DFT results

* KCa7InSn6Te7O42 (P3), ion: Mn2+: r²SCAN+U, scaled to measurement energy of Mn²⁺'s emission from r2SCAN+U 2.51 eV
* Y7Cu16BeO32 (P1): DFT-HSE06 (remark: the magnetic order is undecided) largest atomic moment 0.71 μB, magnetisation 0.02 T, lead of parallel spins over the best other order -1.5 meV per magnetic atom
* CrTi₂N₃ (Immm, #71): DFT-r2SCAN (remark: the magnetic order is undecided) largest atomic moment 2.23 μB, magnetisation 0.42 T, size of the spin polarisation at Fermi level 16 %, lead of parallel spins over the best other order 3 meV per magnetic atom
* Gd₈V₇O₂₄ (P1̄, #2): DFT-HSE06 calculated band gap 1.7 eV
* MnRh₂ZnSb (P4/nmm, #129): DFT-r2SCAN volume 16 Å³ per atom
* ZrBi₃ (P2₁/m, #11): r²SCAN+D4 calculated band gap 0.0 eV
* germanium(II) selenide (GeSe) (R3m, #160): HSE06+D3 volume 24 Å³ per atom [experiment: GeSe (Pnma): volume = 22.57 Å³/atom (diffraction)]
* InTi₂N₂ (P4/nmm, #129): DFT-r2SCAN volume 13 Å³ per atom
* Li₂MnFeO₄ (Imma, #74): r²SCAN+U (remark: the magnetic order is undecided) net magnetic moment 0.6 μB per atom
* La₃Ti₂₀N₃₀ (P2/m, #10): DFT-r2SCAN shear modulus 81 GPa, Young's modulus 208 GPa
* Ti₅V₄C₆ (P2₁/m, #11), neutral carbon vacancy defect (Va_C): DFT-r2SCAN change of the net moment by a vacancy 0.79 μB
* KYSe₂ (R3̄m, #166): r²SCAN+rVV10 formation energy -2.1 eV per atom
* Sr₂(O₂)(OH)₂ (C2/m, #12): DFT-r2SCAN volume 14 Å³ per atom
* FeSn(BO₃)₂ (R3̄, #148): DFT-r2SCAN volume 10 Å³ per atom
* Y₂Ni₂Cd(2 0 1) slab (P4/mbm, #127): RPBE (remark: relaxed again to a volume 9% larger than its try's) adsorption energy of N by RPBE -0.73 eV
* potassium metastannate (K₂SnO₃) (Pnma, #62): r²SCAN+rVV10 hole self-trapping energy 0.78 eV, depth of the self-trapped hole's level 1.81 eV
* Pt3InN (Pm-3m): DFT-r2SCAN density 15.68 g/cm³, energy above competing phases 678 meV/atom, cohesive energy 4.52 eV/atom, states at Fermi level 0.38 per eV per atom
* LiTlZnO₃ (C222₁, #20): r²SCAN+rVV10 volume 13 Å³ per atom
* Ca3SbN (P63/mmc), (10-12) surface: DFT-r2SCAN surface energy 0.9 J/m²
* FeNiP₆ (Pna2₁, #33): DFT-r2SCAN volume 14 Å³ per atom
* Mg9In14GeS32 (R3m), (11-20) surface: DFT-r2SCAN surface energy 0.7 J/m²
* RhZnSb (F4̄3m, #216): r²SCAN+rVV10 bulk modulus 132 GPa
* MgAl₄B₂O₁₀ (P2₁/c, #14): DFT-r2SCAN volume 8 Å³ per atom
* Nb2Co2Sn (P4/mbm): a learned potential, on a structure that the potential relaxed and DFT didn't volume by a learned potential, on a structure that it relaxed and DFT didn't 15.14 Å³ per atom, formation energy by a learned potential, on a structure that it relaxed and DFT didn't -0.163 eV per atom, energy above rivals by a learned potential, on a structure that it relaxed and DFT didn't 106 meV per atom
* Cu₁₆TcB₁₅S₃₂ (P4̄, #81): HSEsol formation energy -0.5 eV per atom
* LaDyAl₂O₆ (Pmn2₁, #31): SCAN (remark: 4f moments left out) net magnetic moment 0.0 μB per atom
* Ba3Pd7B2 (R-3m), interstitial H: DFT-r2SCAN change of the cell's net moment with one H atom added 0.00 μB
* HoScReOs₃(011̄2) slab (R3m, #160): DFT-r2SCAN surface energy 2.5 J/m²
* ZnSbO3F (Immm): r²SCAN+rVV10 formation energy -1.9 eV per atom
* PrSiC₆(0001) slab (P6/mmm, #191): r²SCAN+rVV10 surface energy 0.2 J/m²
* Fe₂GaV₃O₁₂ (P1̄, #2): r²SCAN+U formation energy -2.1 eV per atom
* WIr(0 1 0) slab (Pnma, #62): DFT-r2SCAN (remark: on (010), O next to W, H to Ir) energy of H2O's fragments side by side in r2SCAN -1.26 eV